Computed values

formula & symmetry & theory & remark & result & measured \\
\hline
trigonal cadmium sulfide & P3_121 & HISS & doubtful: this method may have relaxed the cell to another structure than the given one & volume 22.3 Å³ per atom & CdS (F-43m): volume 24.81 Å³/atom (diffraction) \\
tetragonal Al2GaIn2P5 & I-4m2 & r²SCAN & - & hole mass (harmonic mean over directions) 0.279 m_e; shear modulus (Hill average) 44.58 GPa; Young's modulus (Hill average) 112.8 GPa; elastic constant C11 149.2 GPa; elastic constant C12 31.62 GPa & - \\
rhombohedral AgZn & R-3m & PET-OMat-S (machine-learned potential) & - & volume 16.4 Å³ per atom & AgZn (Pm-3m): volume 15.72 Å³/atom (diffraction) \\
hexagonal zinc selenide & P6_222 & GGA-PBEsol & - & calculated band gap 0.64 eV & ZnSe (zincblende, F-43m): band gap 2.7 eV (298 K) \\